We ran HSE06 on CuNdSi (space group P6$_{3}$/mmc) and found that its DOS near E$_{F}$ (about ±0.2 eV) is 0.251 states/eV per atom, its spin polarisation near the Fermi level is 61.83 % and its highest spin magnetic moment among all atomic sites is 3.031 μB.

When the (100) facet of ZnIr$_{3}$ (space group I4/mmm) (3.8 Å thick layer) is calculated with HSE06, the electron work function is 4.93 eV.

We ran HSE12s on the (11$\bar{2}$0) facet of lanthanum sulfofluoride (space group P$\bar{6}$m2) (16.4 Å thick layer) and found that its computed minimum vertical band gap is 2.746 eV. Experimentally, bulk LaSF (P4/nmm) has an optical gap of 2.8 eV (at an unstated temperature).

We ran r2SCAN on the (11$\bar{2}$0) facet of Cu$_{3}$NiCo$_{3}$ (space group R3m) (4.9 Å thick layer) (remark: doubtful) and found that its spin polarisation near the Fermi level is -60.81 %.

When Zr2TiGa2 (space group P4/mbm) is calculated with r2SCAN+SOC, the DOS near E$_{F}$ (about ±0.2 eV) is 0.450 states/eV per atom, the highest spin magnetic moment among all atomic sites is 1.131 μB and the maximum absolute local orbital moment is 0.028 μB.

We ran r2SCAN on wurtzite indium monobismuthide and found that its DOS near E$_{F}$ (about ±0.2 eV) is 0.044 states/eV per atom.

When the (110) facet of Ni$_{2}$W (space group Immm) (8.5 Å thick layer) is calculated with HSE06, the electron work function is 5.04 eV.

We ran HSEsol on the (100) facet of Co$_{2}$LaAsN (space group Cmcm) (3.7 Å thick layer) (remark: doubtful: this k-mesh is coarse for a metal) and found that its electron work function is 3.39 eV.

When Mg$_{4}$Be$_{2}$Te$_{3}$Se$_{2}$S (space group Cm) is calculated with HSE06, the computed E$_{gap}$ is 2.71 eV.

When Ge substituting for As in MnPd5As (space group P4/mmm) (1 in 4) is calculated with PBEsol+DMFT, the maximum long-time d-shell magnetic moment in the paramagnetic phase is 4.229 μB and the maximum equal-time d-shell moment is 4.295 μB.

We ran PET-OMAD-S (machine-learned potential) on the (100) facet of Rh$_{2}$LaP$_{2}$ (space group I4/mmm) (4.1 Å thick layer) and found that its surface energy per unit area is 1.36 J m⁻².

We ran HSE06 on the (11$\bar{2}$0) facet of VTiN (space group P3m1) (7.2 Å thick layer) and found that its highest spin magnetic moment among all atomic sites is 1.523 μB.

When Sn$_{2}$HfSe$_{6}$ (space group R$\bar{3}$) is calculated with rVV10 (remark: doubtful: it relaxed to a cell whose proportions differ from the given one's by over 8%), the DOS near E$_{F}$ (about ±0.2 eV) is 0.290 states/eV per atom.

We ran r2SCAN on Sb substituting for Se (site 2 of 2) in Hg4S3Se (space group P3m1) (1 in 6) (remark: doubtful: the moment doesn't fit the electron count, so bands are partly filled on this k-mesh) and found that its total spin moment per cell is 0.757 μB and its highest spin magnetic moment among all atomic sites is 0.150 μB.

We ran PBEsol on HfZn3AlGa2 (space group C2/m) and found that its compression modulus is 89 GPa.

When chlorine incorporated on the sulfur sublattice (Cl$_\text{S}$) (site 2 of 2) in TaHf$_{2}$S$_{4}$Se$_{2}$ (space group P$\bar{3}$m1) (site fraction 1/16) is calculated with TM, the DOS near E$_{F}$ (about ±0.4 eV) is 0.333 states/eV per atom.

We ran rev-vdW-DF2 on a free-standing 2D crystal of ordered Mg$_{0.5}$Cd$_{0.5}$I$_{2}$ (space group P2/m) (layer count 2) and found that its electron affinity is 4.41 eV.

When the (110) facet of aluminum(III) oxide (space group C2/c) (9.3 Å thick layer) is calculated with LDA, the ionisation energy is 8.01 eV.

We ran r2SCAN on Ga substituting for Al in LaZnAl (space group P4/nmm) (1 in 8) and found that its lattice parameter along the a axis is 4.363 Å, its unit-cell parameter c is 7.420 Å, its average nearest-neighbor distance at the 4-coordinate dopant site is 2.678 Å and its atomic volume change ΔΩ/Ω$_{0}$ is 0.016 %.

We ran r2SCAN on Ir substituting for Ta in alpha-Ta2C (space group P-3m1) (16.7% Ir) and found that its DOS near E$_{F}$ (about ±0.4 eV) is 0.441 states/eV per atom.

When the (0001) facet of In$_{3}$Co$_{2}$ (space group P$\bar{3}$m1) (10.5 Å thick layer) is calculated with PBEsol, the surface energy per unit area is 1.23 J m⁻².

When Cu$_{6}$Ni$_{3}$Co (space group C2) is calculated with SevenNet-0 (machine-learned potential), the average volume per atom is 11.3 Å³ per atom.

We ran r2SCAN+SOC on a neutral N interstitial in Ba2Zn4InGe3 (space group P-4m2) (30-atom cell, from the pure elements) (remark: doubtful: it includes the strain energy of another functional's geometry) and found that its ΔE$_{f}$ is 0.76 eV.

When tin incorporated on the indium sublattice (Sn$_\text{In}$) in AlInPd$_{4}$La$_{2}$ (space group P$\bar{3}$m1) (site fraction 1/4) is calculated with r2SCAN, the DOS near E$_{F}$ (about ±0.4 eV) is 0.532 states/eV per atom.

We ran HSE12 on AlZn$_{2}$Au$_{2}$ (space group Cmc2$_{1}$) and found that its computed E$_{gap}$ is 0.00 eV.

We ran r2SCAN+SOC on MoPAs (space group C2/m) and found that its DOS near E$_{F}$ (about ±0.4 eV) is 0.282 states/eV per atom.

We ran r2SCAN on a neutral vacancy on the copper sublattice (V$_\text{Cu}$) (3-fold site) in Cu$_{4}$LaCa$_{2}$Si$_{4}$ (space group Immm) (simulation box of 33 atoms) and found that its average nearest-neighbor outward relaxation at the defect site is 0.108 Å and its maximum host-atom displacement is 0.165 Å.

When SiAsS (space group P-1) is calculated with HLE17, the computed minimum vertical band gap is 2.498 eV.

When a neutral vacancy on the oxygen sublattice (V$_\text{O}$) (4-fold site) in Pb$_{2}$K$_{2}$Ge$_{2}$O$_{7}$ (space group P$\bar{3}$) (26-atom supercell, elemental reference states) is calculated with SOGGA, the ΔE$_{f}$ is 3.35 eV.

We ran HSE06 on indium incorporated on the tin sublattice (In$_\text{Sn}$) in SnBePAs (space group I2$_{1}$2$_{1}$2$_{1}$) (site fraction 1/10) and found that its computed max. energy gap near E$_{F}$ is 1.359 eV and its computed occupied-unoccupied gap is 0.000 eV.

We ran PBEsol on copper incorporated on the cobalt sublattice (Cu$_\text{Co}$) (next to 8 Co and 4 Nb) in NiCo$_{5}$NbTa (space group P4/mmm) (site fraction 1/20) and found that its DOS near E$_{F}$ (about ±0.4 eV) is 0.870 states/eV per atom, its spin polarisation near the Fermi level is -20.85 %, its total spin moment per cell is 5.803 μB and its highest spin magnetic moment among all atomic sites is 0.384 μB.

When the (100) surface of MgCdZn4O6 (space group C2/m) (6.5 Å film) is calculated with r2SCAN, the nearest-neighbor distance averaged over all atoms is 2.152 Å, the film thickness measured between the outermost atomic centers is 4.577 Å and the smallest interatomic separation is 2.068 Å.